DFT results

HSE06+D3(BJ) predicts that InS [F-43m] has a density of states within about 0.2 eV of the Fermi level of 0.465 states/eV per atom and a mean Fermi velocity of 5.804 10⁵ m/s.
rMS-RPBEl gives Ca₃Ru₂Au [P4/mmm, no. 123] (remark: doubtful: it includes the strain energy of another functional's geometry) a formation energy of 0.26 eV per atom.
r²SCAN predicts that Ga₄Al₂N₃P₃ [P3m1, no. 156] has a lowest optical phonon at the zone centre (negative if imaginary) of 58.82 cm⁻¹.
As measured, unstrained Ca3SiO (Imma) has a band gap of 0.87 eV (powder, diffuse reflectance). HSE gives Ca₃SiO [Imma, no. 74] (-3.6% [010] uniaxial strain) a computed smallest direct gap of 0.291 eV, an energy relative to the unstrained cell of 11.28 meV/atom and a uniaxial stress, positive in tension of -5.069 GPa.
MACE-MPA-0 (machine-learned potential) predicts that YNi₂SiP [I4mm, no. 107] has a bulk modulus of 130 GPa.
r²SCAN predicts that YNbS₄ [I4₁/a, no. 88] has a hole mass (harmonic mean over directions) of 1.005 m_e.
SOGGA predicts that TiZr₂ [P6/mmm, no. 191] has a volume of 19.9 Å³ per atom.
r²SCAN+D3(BJ) predicts that RbCaCO3F [P-6m2] (on the lattice of RbSrCO3F) has a static dielectric constant of 10.3.
r²SCAN+D3(BJ) predicts that NaAlAsH [P6₃mc, no. 186] has a formation energy of -0.55 eV per atom.
r²SCAN predicts that In₂SSe₂ [Cm, no. 8] has a formation energy of -0.70 eV per atom.
PET-OMAD-S (machine-learned potential) predicts that Ti₂RuAgAl₂ [P6̄m2, no. 187] has a shear modulus (Hill average) of 26.16 GPa, a Young's modulus (Hill average) of 73.87 GPa, an elastic constant C11 of 219.7 GPa, an elastic constant C12 of 141.8 GPa, an elastic constant C13 of 88.51 GPa and an elastic constant C33 of 196.0 GPa.
HSE predicts that KZrSbO₅ [C2/c, no. 15] has a computed smallest direct gap of 3.652 eV.
rSCAN gives Y₂CoZnC [P4/mmm, no. 123] a volume of 17.8 Å³ per atom.
r²SCAN gives Mg₄SSe₃ [Cm, no. 8] a volume of 25.3 Å³ per atom.
GGA-PBEsol predicts that TiVC [I4₁md, no. 109] has a volume of 11.7 Å³ per atom.
HSE gives BaSrCuAg [F4̄3m, no. 216] a bulk modulus of 24 GPa.
r²SCAN gives cesium hexafluoroiodate(V) (CsIF₆) [R3̄m, no. 166] a lowest optical phonon at the zone centre (negative if imaginary) of -79.05 cm⁻¹, a mean electronic relative permittivity of 2.206, a long-wavelength refractive index (mean over directions) of 1.485 and a birefringence (extraordinary less ordinary index) of 0.005.
GGA-PBEsol predicts that Pb₅ZnS₃Se₃ [R3, no. 146] has a computed band gap of 0.53 eV.
r²SCAN predicts that Mg3HgTe4 [P-43m] (at 4 GPa) (remark: without LO-TO splitting) has a highest zone-center phonon frequency of 297 cm⁻¹.
DFT-LDA gives InAl₃P₂As₂ [Cm, no. 8] (remark: doubtful: it includes the strain energy of another functional's geometry) a formation energy of -0.45 eV per atom.
GGA-PBEsol gives CuAg₃Si₂Se₆ [P1, no. 1] (0.5 GPa) (remark: without LO-TO splitting) a highest zone-center phonon frequency of 444 cm⁻¹.
r²SCAN predicts that TiGaB [P-6m2] has a bulk modulus of 165 GPa.
HSE gives MgLaGe₂ [P4/mmm, no. 123] a computed band gap of 0.00 eV.
evGW0@r²SCAN predicts that sodium iodate (NaIO₃) [Pmn2₁, no. 31] has a computed smallest direct gap of 3.820 eV and a median energy of the optical transitions of 7.941 eV.